{"compound": "Al3As2Sb", "space_group": "I-4m2", "system": "-1% biaxial strain in the (001) plane", "method": "DFT (PBE)", "cell volume per atom [Å³ per atom]": 25.3}
{"compound": "Ba3HfTi2O9", "space_group": "Pmm2", "system": "+0.8% biaxial strain in the (001) plane", "method": "MACE-MPA-0 (machine-learned potential)", "ΔE vs. the undeformed cell [meV per atom]": 1.639, "average in-plane stress (tensile positive) [GPa]": 2.328}
{"compound": "CuZnO2", "space_group": "P3m1, no. 156", "method": "optB86b-vdW", "N(E) within ~0.4 eV of EF [states/eV per atom]": 0.649}
{"compound": "RuIrO4", "space_group": "Cmmm, no. 65", "method": "LAK", "N(E) within ~0.2 eV of EF [states/eV per atom]": 0.431}
{"compound": "B27 TiSi", "method": "DFT (PBE)", "N(E) within ~0.4 eV of EF [states/eV per atom]": 0.422}
{"compound": "Na6PBi", "space_group": "P-6m2, no. 187", "method": "DFT (PBE)", "cell volume per atom [Å³ per atom]": 27.6}
{"compound": "BaSnO2", "space_group": "P4mm, no. 99", "method": "DFT-LDA", "remark": "doubtful", "hole eff. mass (directional harmonic avg.) [mₑ]": 0.766}
{"compound": "hexagonal CdSe", "system": "uniaxial strain ∥ [0001]: -2%", "method": "PBEsol0", "calculated smallest direct gap [eV]": 1.953, "measured": "unstrained CdSe (hexagonal, P63mc): band gap 1.8 eV"}
{"compound": "MoTiSe3Te", "space_group": "P21/m, no. 11", "system": "uniaxial strain ∥ [100]: +1%", "method": "rev-vdW-DF2", "cell volume per atom [Å³ per atom]": 22.3}
{"compound": "Pd3Cu", "space_group": "Cmmm", "system": "-1.6% biaxial strain in the (001) plane", "method": "PET-OMAD-S (machine-learned potential)", "cell volume per atom [Å³ per atom]": 13.6}
{"compound": "ordered AlAs0.5Sb0.5", "space_group": "F-43m, no. 216", "method": "MACE-MPA-0 (machine-learned potential)", "cell volume per atom [Å³ per atom]": 26.4}
{"compound": "BaAg2S2", "space_group": "P-3m1, no. 164", "method": "r2SCAN meta-GGA", "calculated smallest direct gap [eV]": 1.342}
{"compound": "BiSbS3", "system": "two-dimensional structure", "method": "DFT (PBE)", "VBM depth below vacuum [eV]": 6.00}
{"compound": "L12 PdFe3", "space_group": "Pm-3m", "method": "r²SCAN+rVV10", "N(E) within ~0.2 eV of EF [states/eV per atom]": 0.975, "spin polarization near the Fermi level [%]": -70.57, "largest local spin magnetic moment μ_spin [μB]": 3.025}
{"compound": "TiSn3S8", "system": "sheet", "method": "r2SCAN meta-GGA", "VBM depth below vacuum [eV]": 6.81}
{"compound": "2H-Si", "system": "uniaxial strain ∥ [1-100]: -1%", "method": "PW91", "cell volume per atom [Å³ per atom]": 20.3, "measured": "unstrained Si (Fd-3m): volume 20.02 Å³/atom (diffraction)"}